Cs₂MgZnAg₂S₄ (space group C222)
functional: mBJ
strong-absorption edge at α = 10 × 10⁴ cm⁻¹: 4.128 eV
reflectance at 589 nm: 12.37 %
optical constant n at 589 nm: 2.085
imaginary part of the refractive index at 589 nm: 0.000
optical constant n at 193 nm: 1.872
imaginary part of the refractive index at 193 nm: 1.252

Ni₄BPb (space group P4/mmm)
functional: HSE06
ΔE_f: 0.05 eV atom⁻¹

InSeCl₇ (space group P1), P = 1 GPa
functional: r2SCAN+D3(BJ)
volume per atom: 26.3 Å3/atom

IrCo₅Pt₂ (space group Amm2)
functional: r²SCAN
magnetic moment per atom: 1.42 μB per atom

TiAu₄ (space group I4/m)
functional: PBEsol+DMFT
max. long-lived d moment (PM state): 0.356 μ_B
largest instantaneous d-electron local moment: 1.686 μ_B
ratio of the quasiparticle effective mass to the band mass: 1.303

VNb₃C₂N₂ (space group P3m1)
functional: r²SCAN
density of states within about 0.2 eV of the Fermi energy: 0.572 states/eV per atom

Ag₂Te₂S (space group C2/m)
functional: TASK
density of states within about 0.2 eV of the Fermi energy: 0.415 states/eV per atom

GaBNAs (space group Cmm2)
functional: r2SCAN+D3(BJ)
calculated direct band gap: 0.952 eV

C₁₃H₁₀N₄O₅ (space group C2), biaxially strained by -1.5% in the (010) plane
functional: HSE06+D3
lattice constant a: 20.48 Å
lattice parameter b: 4.734 Å
lattice constant c: 6.622 Å
density: 1.626 g cm⁻³
mean nearest-neighbor separation: 1.147 Å
shortest center-to-vertex distance in the C coordination polyhedron: 1.078 Å
measured: C13H10N4O5 (C2): a = 20.95, b = 4.712, c = 6.715 Å (single crystal, single-crystal X-ray diffraction, on the paper's own axes)

CrSi (space group Pm3̄m)
functional: LDA
volume per atom: 11.2 Å3/atom
measured: CrSi (P213): volume 12.33 Å³/atom (diffraction)

Hf₃NbN₄ (space group Pmmm)
functional: optPBE-vdW
density of states within about 0.4 eV of the Fermi energy: 0.329 states/eV per atom

Mo₂TiSe₆ (space group C2/m)
functional: r2SCAN+rVV10
density of states within about 0.2 eV of the Fermi energy: 0.240 states/eV per atom

HfZrInAl (space group P4mm)
functional: r²SCAN
density of states within about 0.2 eV of the Fermi energy: 0.665 states/eV per atom
average Fermi velocity: 4.222 10⁵ m/s

Ti₃Ru₅ (space group Cmmm)
functional: BEEF-vdW
calculated bandgap energy: 0.00 eV

Zr2TiVS8 (space group P-3m1)
functional: r2SCAN+D3(BJ)
magnetic moment per atom: 0.08 μB per atom

InF₃ (space group R3̄c), biaxially strained by -1.5% in the (0001) plane
functional: PET-OMat-S (machine-learned potential)
volume per atom: 15.8 Å3/atom
measured: unstrained InF3 (R-3c): volume 15.19 Å³/atom (diffraction)